Crystal	Space group	System	Theory	Remark	Result	experimental value
CrRh2	P-62m, #189	-	MACE-MPA-0 (machine-learned potential)	-	C44 99.23 GPa; ν_H 0.306; longitudinal sound velocity v_l (polycrystalline) 6.048 km s⁻¹; polycrystalline transverse sound velocity 3.198 km s⁻¹; Θ_D (elastic) 449.3 K	-
ordered Ag3Ta0.5Nb0.5S4	P-4m2, #115	neutral Cu interstitial (Cu(i)), 32-atom cell, chemical potentials of the pure elements	HSE06	doubtful: it includes the strain energy of another functional's geometry	defect formation enthalpy ΔH_f 1.4 eV	-
Ca2CoIn8	P4/mmm, #123	neutral vacancy on the Ca sublattice (V(Ca)), simulation box of 33 atoms	r²SCAN	-	mean outward relaxation of the nearest neighbours around the defect -0.098 Å; maximum displacement of a host atom from its unrelaxed position 0.175 Å	-
(100)-oriented ordered AlP0.5As0.5 surface	Pca21, #29	6.8 Å thick	HSE06	-	electron affinity (EA) 3.7 eV	-
orthorhombic CuGeO3	Pmma, #51	-	r2SCAN+rVV10	not the ground state	largest local magnetic moment (spin contribution) 0.715 Bohr magnetons	-
(11-20)-oriented ordered Zr0.5Ti0.5As surface	R3m, #160	5.5 Å thick	BLYP	-	DOS within ~0.2 eV of E_F 0.655 states/eV per atom	-
ordered In0.125Ga0.5Al0.375N	Pm, #6	-	r²SCAN	-	unit-cell edge length a 5.552 Å; unit-cell parameter b 3.191 Å; c-axis lattice parameter 10.37 Å	-
(11-20)-oriented MoPd3 surface	R-3m, #166	11.0 Å thick	HSE06	-	DOS within ~0.2 eV of E_F 0.636 states/eV per atom	-
Ti6RuFe	I4/mmm, #139	-	PET-OMat-S (machine-learned potential)	-	C44 58.52 GPa; ν_H 0.308; longitudinal sound velocity v_l (polycrystalline) 5.958 km s⁻¹; polycrystalline transverse sound velocity 3.138 km s⁻¹; Θ_D (elastic) 419.3 K	-
Hf2Nb2C3	C2/m	-	PET-OMat-S (machine-learned potential)	-	K_0 210 GPa	-
(110)-oriented ScHfN2 surface	P4/mmm, #123	4.5 Å thick	LDA	-	vacuum work function 2.1 eV	-
GeO2	I-4	N substituting for O (site 2 of 2), 1 in 24	RS-DDH	-	computed largest energy gap near the Fermi level 5.519 eV; computed occupied-unoccupied gap 5.519 eV; net magnetic moment of the simulation cell (spin only) 1 Bohr magnetons; largest local magnetic moment (spin contribution) 0.700 Bohr magnetons	undoped GeO2 (rutile, P42/mnm): band gap 4.68 eV (10 K, optical absorption)
Ba2PdPH	P21/m	(010) surface, 8.8 Å film	EV93	-	electron affinity (EA) 1.4 eV	-
Sr2CuGe2O7	P-421m	(100) surface, 4.1 Å film	HSE06	-	electron affinity (EA) 2.8 eV	-
V3Ni2	I4/mmm	(110) surface, 5.3 Å film	r²SCAN	-	computed E_g 0.0 eV	-
Ba2FeTaO6	P4/mmm	neutral Fe-on-Ba antisite, 30-atom cell, from the pure elements	r²SCAN	not the ground state	defect formation enthalpy ΔH_f 5.3 eV	-
Co9PdB4P2	P1, #1	near pair	PBEsol	-	DOS within ~0.4 eV of E_F 0.919 states/eV per atom; electron spin polarization in an energy window around E_F -18.22 %; net magnetic moment of the simulation cell (spin only) 5.242 Bohr magnetons; largest local magnetic moment (spin contribution) 0.551 Bohr magnetons; pair interaction energy E_int (negative values indicate attraction) -0.608 eV	-
BaRhCu2	R-3m	(11-20) surface, 4.3 Å film	r²SCAN	-	DOS within ~0.2 eV of E_F 0.595 states/eV per atom	-
KCdSbCl6	P312	(11-20) surface, 13.7 Å film	PBEsol	-	computed E_g 3.3 eV	-
MoPt2Si3	Pmc21, #26	-	WC	-	DOS within ~0.4 eV of E_F 0.215 states/eV per atom	-
Ag3SiF7	Cm, #8	substitutional Au impurity at the Ag site (Au(Ag)) (3-fold site), 1/9 substitution	HSE06	doubtful: it includes the strain energy of another functional's geometry	substitutional energy 1.3 eV	-
ordered Hg0.4Zn0.6Se	Imm2, #44	-	PBEsol	-	formation energy per atom -0.5 eV/atom	-
NiAs-type MgTe	P63/mmc, #194	-	PET-MAD-S 1.6 (machine-learned potential)	-	atomic volume 26 Å³/atom	MgTe (P63mc): volume 32.42 Å³/atom (diffraction)
Nb2MoN3	P-6m2	F substituting for N (site 2 of 3), 1 in 24	TM	-	DOS within ~0.4 eV of E_F 0.478 states/eV per atom	-